Simulation summary

With TASK, we obtain for Os2GaAl3 (C2, No. 5) an excess of the minimum direct energy gap over Eg (DFT, TASK functional) of 0.45 eV.
Calculations on a (10-10) slab of Y2CSe (P63/mmc, No. 194) with r2SCAN meta-GGA yield an ionisation energy of 4.20 eV.
Calculations on a dilute Cu impurity in Ta3C2 (R-3m, No. 166) with r2SCAN meta-GGA yield an enthalpy of solution of Cu of 2.43 eV, an E_sol(Cu) at the solubility limit of 2.43 eV, a relaxation volume of the Cu solute of -1.6 Å3 and an excess of the dissolution enthalpy at saturation over its element-referenced value of 0.00 eV.
Calculations on RbLuO2 (R-3m) with r²SCAN+U, at the ground state's structure yield an estimated depth of the Ce³⁺ 5d level below the conduction band edge of 0.44 eV.
Calculations on a (001) slab of SrCoAl (P4/nmm, No. 129) with r2SCAN meta-GGA yield an electron work function of 2.06 eV.
With HSEsol, we obtain for Pb3Pt2Sn5O20 (Cmmm, No. 65) a net spin moment of 0.00 Bohr magnetons per atom.
With r2SCAN meta-GGA, we obtain for InTi3N2 (P63/mmc) a B0 of 178 GPa.
With the study of adsorption in HSE06+D4 (starting from r²SCAN's structures), we obtain for a (0001) slab of Zr2TaSn2C2 (P-3m1, No. 164) a H* adsorption energy ΔE_ads (hybrid DFT, HSE06+D4) of -0.07 eV.
With r2SCAN meta-GGA, we obtain for Rb3BaSrTaO6 (C2, No. 5) a net spin moment of 0.00 Bohr magnetons per atom.
Calculations on a (110) slab of Nb3Ni6Al2 (Im-3m, No. 229) (without spin polarization) with r2SCAN meta-GGA yield a surface energy γ of 2.44 J m-2.
With r²SCAN+rVV10, Reuss's bound at 300 K, we obtain for CsCuTeS7 (P21) a r2SCAN-calculated K_Reuss at 300 K of 8.4 GPa.
Calculations on tetragonal Y2Ge2O7 with HSE06 hybrid DFT yield an average volume per atom of 13.1 Å3/atom. In the lab, Y2Ge2O7 (P41212) shows a volume of 13.01 Å³/atom (295 K, diffraction).